Simulation summary

Task: estimate the LDA result for tetragonal SnCdO$_{2}$ (space group P4mm, tetragonal).
Answer: E$_{f}$ -1.06 eV per atom

Q: What does PET-OMat-S (machine-learned potential) give for cubic In$_{2}$NiO$_{4}$ (space group Fd$\bar{3}$m, cubic)?
A: The bulk modulus B$_{0}$ is 137 GPa.

Q: What does PBE+D3(BJ) give for trigonal PtSeTe (space group P3m1, trigonal)?
A: The unit-cell parameter a is 3.925 Å, the lattice parameter c is 4.894 Å, the mass per unit volume is 10.21 g cm⁻³ and the mean distance to the closest neighbouring atom is 2.610 Å.

Task: estimate the LDA result for monoclinic AgS (space group C2/c, monoclinic).
Answer: electronic density of states near the Fermi level (within about 0.2 eV) 0.381 states/eV per atom and ⟨v$_{F}$⟩ 5.874 10⁵ m/s

Q: What does MACE-MPA-0 (machine-learned potential) give for monoclinic MnNb$_{4}$C$_{2}$S$_{4}$ (space group P2/m, monoclinic) (uniaxial strain ε = +1% along [100])?
A: The atomic volume is 15.2 Å^3/atom.

Task: estimate the GGA-PBE result for monoclinic PdPtGeSi (space group P2$_{1}$/m, monoclinic) (+1% isotropic strain within the (001) plane).
Answer: electronic density of states near the Fermi level (within about 0.2 eV) 0.275 states/eV per atom, strain energy 1.735 meV atom⁻¹ and mean in-plane stress (negative in compression) 1.849 GPa

Q: What does LDA give for orthorhombic K$_{2}$S$_{3}$ (space group Pnma, orthorhombic)?
A: The Debye temperature (elastic) is 255.8 K.

Q: What does MACE-MPA-0+D3(BJ) (machine-learned potential) give for monoclinic AgH$_{4}$SbO$_{4}$ (space group P2/m, monoclinic)?
A: The bulk modulus B$_{0}$ is 43 GPa.

Task: estimate the GGA-PBEsol result for rhombohedral GeSn$_{4}$ (space group R$\bar{3}$m, rhombohedral).
Answer: unit-cell parameter a 4.507 Å, lattice parameter c 55.30 Å, mass per unit volume 5.607 g cm⁻³, mean distance to the closest neighbouring atom 2.722 Å, d$_{min}$(Sn–first shell) 2.652 Å and longest Sn–X distance (X = first-shell neighbor) 2.834 Å

Q: What does LDA give for tetragonal TiZrHf$_{2}$S$_{8}$ (space group P$\bar{4}$2m, tetragonal) (pressurized to 7.5 GPa)?
A: The unit-cell parameter a is 5.967 Å, the lattice parameter c is 6.013 Å, the mass per unit volume is 5.836 g cm⁻³, the mean distance to the closest neighbouring atom is 2.398 Å, the d$_{min}$(Zr–first shell) is 2.514 Å and the longest Zr–X distance (X = first-shell neighbor) is 2.689 Å.

Task: estimate the LDA result for tetragonal Co$_{2}$B (space group I4/mcm, tetragonal).
Answer: atomic volume 8.1 Å^3/atom
Experiment gives it a volume of 8.85 Å³/atom (diffraction).

Q: What does WC give for cubic ZrO$_{2}$?
A: The hole effective mass (harmonic mean over directions) is 0.708 m_0.

Q: What does MACE-MPA-0 (machine-learned potential) give for tetragonal NbAlPb$_{2}$O$_{6}$ (space group P4/mmm, tetragonal)?
A: The bulk modulus B$_{0}$ is 166 GPa.

Q: What does SevenNet-l3i5 (machine-learned potential) give for tetrataenite (FeNi) (+1.5% isotropic strain within the (100) plane)?
A: The lowest optical phonon frequency at Γ (imaginary shown as negative) is 172.7 cm⁻¹.

Task: estimate the PBE+D3(BJ) result for orthorhombic ScB$_{3}$N$_{4}$ (space group Imm2, orthorhombic).
Answer: electronic density of states near the Fermi level (within about 0.2 eV) 0.185 states/eV per atom

Q: What does r²SCAN give for tetragonal CoFe$_{2}$ (space group I4/mmm, tetragonal) (remark: not the ground state)?
A: The magnetic moment is 2.33 Bohr magnetons per atom.

Task: estimate the TPSS result for rutile VO$_{2}$.
Answer: electronic density of states near the Fermi level (within about 0.2 eV) 0.866 states/eV per atom

Task: estimate the GGA-PBEsol result for AuAsP2O7 (space group C2).
Answer: E$_{f}$ -1.53 eV per atom

Q: What does GGA-PBEsol give for rhombohedral ZrTaSi$_{2}$ (space group R$\bar{3}$m, rhombohedral) (+2% isotropic strain within the (0001) plane)?
A: The atomic volume is 17.9 Å^3/atom.

Task: estimate the rev-vdW-DF2 result for a nanosheet of GeSe.
Answer: E$_{vac}$ − E$_{CBM}$ 3.49 eV

Task: estimate the PET-OMat-S (machine-learned potential) result for tetragonal MgCuNaTe$_{2}$ (space group P$\bar{4}$m2, tetragonal).
Answer: elastic stiffness constant C$_{11}$ 62.07 GPa, elastic stiffness constant C$_{12}$ 17.87 GPa, elastic stiffness constant C$_{13}$ 24.57 GPa, elastic stiffness constant C$_{33}$ 61.95 GPa and elastic stiffness constant C$_{44}$ -16.67 GPa

Q: What does PET-MAD-S 1.6 (machine-learned potential) give for Ag4Bi (space group Ccce)?
A: The atomic volume is 21.4 Å^3/atom.

Q: What does LDA (VWN) give for PdAs2 (space group I4/mmm) (+1.2% biaxial strain in the (001) plane)?
A: The computed band gap is 0.00 eV.

Task: estimate the SevenNet-0 (machine-learned potential) result for tetragonal NbYO$_{4}$ (space group P$\bar{4}$m2, tetragonal) (pressurized to 20 GPa) (remark: doubtful).
Answer: atomic volume 10.6 Å^3/atom
Measurements on NbYO4 (C2/c) at ambient pressure find a volume of 12.36 Å³/atom (diffraction).

Q: What does GGA-PBE give for tetragonal GePb$_{2}$ (space group I$\bar{4}$m2, tetragonal) (remark: without LO-TO splitting)?
A: The highest-frequency Γ mode without LO–TO splitting is 166 cm⁻¹.

Task: estimate the CHGNet 0.3.0 (machine-learned potential) result for cubic Pt (space group Fm$\bar{3}$m, cubic).
Answer: atomic volume 15.7 Å^3/atom
As measured, it has a volume of 15.08 Å³/atom (diffraction).

Task: estimate the GGA-PBE result for alpha-Ti (space group P63/mmc) (+0.8% biaxial strain in the (0001) plane) (remark: without LO-TO splitting).
Answer: highest-frequency Γ mode without LO–TO splitting 187 cm⁻¹

Task: estimate the LDA result for TiW (space group P21/m) (+1.5% biaxial strain in the (001) plane, other dimensions held).
Answer: electronic density of states near the Fermi level (within about 0.2 eV) 1.190 states/eV per atom, ⟨v$_{F}$⟩ 3.332 10⁵ m/s, strain energy 9.373 meV atom⁻¹ and mean in-plane stress (negative in compression) 6.738 GPa

Q: What does GGA-PBEsol give for V2TaMoS8 (space group P-6m2)?
A: The magnetic moment is 0.14 Bohr magnetons per atom.

Task: estimate the PBE+D3(BJ) result for hexagonal B$_{2}$NP (space group P$\bar{6}$m2, hexagonal) (pressurized to 3 GPa) (remark: without LO-TO splitting).
Answer: highest-frequency Γ mode without LO–TO splitting 1366 cm⁻¹

Q: What does GGA-PBE give for B2 AgMg (space group Pm$\bar{3}$m, cubic) (+3% isotropic strain within the (001) plane)?
A: The atomic volume is 19.1 Å^3/atom.
In experiments on unstrained AgMg (Pm-3m), the volume is 16.85 Å³/atom (diffraction).

Q: What does GGA-PBE give for hcp Li?
A: The electronic density of states near the Fermi level (within about 0.2 eV) is 0.490 states/eV per atom and the ⟨v$_{F}$⟩ is 7.863 10⁵ m/s.